Computed values

Within PBE+rVV10L, B2NAs (P-6m2, hexagonal) (on the lattice of B2NP) is found to have a density of states within about 0.2 eV of the Fermi level of 0.002 states/eV per atom. Within DFT (r2SCAN), marcasite-type OsP2 (Pnnm, orthorhombic) is found to have a formation energy of -0.61 eV per atom. In the lab, it shows a formation enthalpy of -31.5 kcal/mol (298 K). ordered Hf0.5Zr0.5Se2 (Pc, monoclinic) (+1% biaxial strain in the (010) plane) was studied in DFT (PBE), where its energy relative to the unstrained cell equals 1.744 meV/atom and its mean in-plane stress, positive in tension equals 1.287 GPa. Within DFT (PBE), yttrium aluminum germanide (YAl2Ge2) (P-3m1, trigonal) is found to have a density of states within about 0.2 eV of the Fermi level of 0.311 states/eV per atom. Within PBE+D3, Ag6ZnSn intermetallic (Pmm2, orthorhombic) (at 10 GPa) is found to have a density of states within about 0.2 eV of the Fermi level of 0.308 states/eV per atom. CuAu-ordered In0.5Ga0.5Sb (-1.6% uniaxial strain along [100]) was studied in DFT (PBEsol), where its lattice constant c equals 6.381 Å, its density equals 5.676 g/cm³, its mean distance to the nearest neighbour equals 2.697 Å, its shortest distance from Ga to its first shell of neighbours equals 2.661 Å, its longest distance from Ga to its first shell of neighbours equals 2.674 Å and its mean transverse strain equals 0.422 %. barium tin lead oxide (BaSnPb2O6) (P4/mmm, tetragonal) was studied in DFT (PBEsol), where its density equals 8.242 g/cm³, its mean distance to the nearest neighbour equals 2.299 Å, its lattice constant a equals 4.260 Å, its lattice constant c equals 8.508 Å and its mean distance from the Pb site to its 6 nearest neighbours equals 2.129 Å. Within hybrid DFT (HSE06), indium bismuth sulfide (InBiS2) (P3m1, trigonal) is found to have a calculated smallest direct gap of 2.155 eV. Within DFT (PBEsol), WNbO4 (Cmmm) (+4.5% biaxial strain in the (001) plane) (remark: without LO-TO splitting) is found to have a highest zone-center phonon of 579 cm⁻¹. Within DFT (PBE), ordered Sn0.5Ge0.5S (P4/mmm, tetragonal) (remark: without LO-TO splitting) is found to have a highest zone-center phonon of 160 cm⁻¹. Within PBE+D3(BJ), 3R-MoSe2 (+1.5% biaxial strain in the (0001) plane) is found to have a calculated band gap of 0.69 eV. Measurements on MoSe2 (3-layer polytype, R3m) find an optical gap of 1.4 eV (nanostructure, 2 layers, 4 K, photoluminescence). Within DFT (r2SCAN), MoCo (R-3m) (remark: not the ground state; doubtful) is found to have a formation energy of 0.33 eV per atom. Within AM05, hafnium zirconium nitride (HfZr2N3) (P-6m2, hexagonal) (-0.5% biaxial strain in the (0001) plane) is found to have a density of states within about 0.4 eV of the Fermi level of 0.253 states/eV per atom. beta-Sn was studied in DFT (PBE), where its volume equals 28.4 Å³ per atom. In experiments on Sn (I41/amd), the volume is 27.06 Å³/atom (298 K, diffraction). A nanosheet of gallium telluride (GaTe) (+3% biaxial strain in its plane) was studied in DFT (PBEsol), where its electron affinity equals 4.05 eV. NbW3S4Se4 (Pm, monoclinic) (+0.75% uniaxial strain along [010]) was studied in GFN1-xTB (tight binding), where its density of states within about 0.4 eV of the Fermi level equals 0.310 states/eV per atom, its energy relative to the unstrained cell equals 0.468 meV/atom and its uniaxial stress, positive in tension equals 1.104 GPa.